Compound	Space group	System	lab value	Functional	Remark	Result
Hg3Zn2CdSe3Te3	#8	-	-	DFT-HSE06	-	calculated smallest direct gap 0.436 eV
cinnabar (HgS)	-	pressure: 1.5 GPa	HgS (zinc blende, F-43m) at ambient pressure: electron mass = 0.05 m_e	DFT (LDA)	-	electron effective mass 0.33 m_e
barium scandium oxide (Ba2Sc2O5)	#55	pressure: 8 GPa	-	DFT-HSE06	-	change in volume -6.354 %
tantalum niobium carbide (Ta2Nb2C5)	#8	-	-	DFT-PBEsol	-	calculated band gap 0.00 eV
tin zinc oxide (SnZnO2)	#11	pressure: 15 GPa	-	r²SCAN+D3(BJ)	-	lattice constant a 4.537 Å; lattice constant b 3.151 Å; lattice constant c 7.008 Å; density 7.203 g/cm³; mean distance to the nearest neighbour 2.003 Å; shortest distance from Sn to its first shell of neighbours 2.059 Å
SrCa2WN4	Pmn21	-	-	mBJ	-	onset of strong absorption (10 per μm) 4.256 eV; reflectance at 589 nm 14.40 %; refractive index at 589 nm 2.223; extinction coefficient at 589 nm 0.000; refractive index at 193 nm 2.251; extinction coefficient at 193 nm 0.927
Hf3Zr2NbN6	P3m1	-	-	PBEsol+DMFT	-	largest lasting moment of a d shell in the paramagnet 0.059 μB; largest instantaneous moment of a d shell 1.581 μB; mass enhancement of the quasiparticles 1.011
NaSbTe2	#1	P1 ordering, 58% unlike pairs	-	DFT (LDA)	doubtful	electron effective mass 0.34 m_e
LaIrSbO6	#162	-	-	MS1	-	density of states within about 0.4 eV of the Fermi level 0.273 states/eV per atom; spin polarisation near the Fermi level -57.80 %; largest spin moment on one atom 0.640 μB
CuGaSiTe4	#82	cell parameters taken from CuInSiTe4	-	DFT-r2SCAN	-	elastic Debye temperature 202.1 K
Hf-Zr-In compound Hf3Zr2In3	#71	-	-	DFT-PBEsol	without LO-TO splitting	highest zone-center phonon 212 cm-1
Ge3SiC2	Cm	at 7.5 GPa	-	DFT-r2SCAN	-	density of states within about 0.2 eV of the Fermi level 0.061 states/eV per atom
W-Pd compound W3Pd2	#139	biaxial ε_∥ = +2%, (110) plane	-	DFT-r2SCAN	doubtful	energy relative to the unstrained cell 4.413 meV/atom
rubidium yttrium indium iodide (RbYIn2I6)	#146	-	-	WC	-	calculated band gap 2.50 eV
zinc tin chloride (ZnSnCl6)	#148	biaxial ε_∥ = -1.5%, (0001) plane	-	GLLB-SC	-	calculated smallest direct gap 3.733 eV
TaCuTe2	P21/m	-	-	PET-OMat-S (machine-learned potential)	-	lowest optical phonon at the zone centre (negative if imaginary) 65.96 cm⁻¹
Mo-Co-Sn compound Mo3Co4Sn2	#164	+2.25% [1-100]/[0001] shear strain	-	PET-OMat-S (machine-learned potential)	-	energy relative to the unstrained cell 0.537 meV/atom; shear stress 0.514 GPa
Pt-Sn compound Pt2Sn5	#166	-	-	DFT-HSE06	-	volume 23.6 Å³/atom
cesium vanadium chloride (CsVCl6)	#216	-	-	HISS	doubtful	hole mass (harmonic mean over directions) 2.728 m_e
Pt-Cu compound Pt5Cu	#189	-	-	MEAM (force field)	-	elastic Debye temperature 248.2 K
Ta-W-Mo compound Ta3W2Mo3	#47	biaxial ε_∥ = +1%, (001) plane	-	DFT-PBEsol	-	reflectance at 589 nm 52.67 %; refractive index at 589 nm 2.979; extinction coefficient at 589 nm 3.057; refractive index at 193 nm 1.050; extinction coefficient at 193 nm 2.970
Cs2CaMg2Te4	C2/m	-	-	PET-OMat-S (machine-learned potential)	-	lowest optical phonon at the zone centre (negative if imaginary) 36.80 cm⁻¹
HgPb3S2SeTe	I4mm	-	-	DFT-r2SCAN	-	density 7.835 g/cm³; mean distance to the nearest neighbour 2.800 Å; lattice constant a 6.100 Å; lattice constant c 24.90 Å; mean distance from the Hg site to its first shell of neighbours 2.703 Å
Ba2MnP2O8	C2/m	-0.8% biaxial strain in the (001) plane	unstrained Ba2MnP2O8 (P21/c): volume = 14.89 Å³/atom (diffraction)	DFT-r2SCAN	-	volume 16.3 Å³/atom